First-principles data

- Cu3 K3 S7 Th2 in Cmcm, no. 63: BLYP lattice parameter a 4.162 Å, lattice parameter b 14.721 Å, lattice parameter c 25.265 Å
- α-VIr: HSEsol heat of formation -0.74 eV atom⁻¹
- Sr-122 in I4/mmm, no. 139: MS2 volume 19.2 A^3/atom [measured: volume = 19.04 Å³/atom (diffraction)]
- strontium hydroxide in Pnma, no. 62: vdW-DF2 lattice parameter a 10.138 Å, lattice parameter b 3.999 Å, lattice parameter c 6.220 Å